- Ga2Si2O7 in P21/c, No. 14: HSE06 complexity factor of the electrons in HSE06 1, electron mass in HSE06, in the lightest direction 0.39 mₑ, electron mass in HSE06, in the heaviest direction 0.44 mₑ, least vertical distance from the electrons' band to the next, near its edge, in HSE06 1.9 eV, assured complexity factor of the electrons in HSE06 1, assured density-of-states mass of the electrons in HSE06 0.40 mₑ
- Zn6Rh5Mn in Immm, No. 71: r²SCAN spin polarisation of the current, negative for the minority spin 0.00 %, lowest plasma frequency of any direction 3.97 eV, highest plasma frequency of any direction 4.51 eV, resistivity times mean free path 16.8 10⁻¹⁶ Ω m², resistivity times mean free path, along the best axis 15.0 10⁻¹⁶ Ω m², resistivity times mean free path, along the worst axis 18.9 10⁻¹⁶ Ω m²
- ordered Hg0.75Zn0.25Se in I-42m, No. 121, interstitial argon atom: r2SCAN+rVV10 (remark: with the framework broken) binding energy of one added Ar atom -2.03 eV
- monoclinic AlNbO4 in C2/m, element: H: the filling of voids (r2SCAN) H atoms taken up per formula unit 1
- Ba4Zn3Al in Pmm2, (001) surface: r²SCAN surface energy 0.36 J/m2
- RhFeSb6 in C2/m, No. 12: r²SCAN bulk modulus 85 GPa
- Co2FeSi in Fm-3m, (110) surface: r²SCAN surface energy 2.32 J/m2
- Ca4Al15 in R-3m, (01-15) surface: r²SCAN surface energy 0.65 J/m2
- AcSb in Fm-3m: HSE06 computed least direct gap 0.64 eV, computed band gap with spin-orbit coupling 0.00 eV, density 7.42 g/cm³, energy above competing phases -331 meV/atom
- CaZr4Se8 in R-3m: r2SCAN+rVV10 volume 25.9 Å³/atom
- NiSeO4 in Cmcm, No. 63: r2SCAN+U+rVV10 volume 11.5 Å³/atom; vs experiment: volume 11.58 Å³/atom (diffraction)
- FeNiLiO4 in P-1, No. 2: r²SCAN volume 9.7 Å³/atom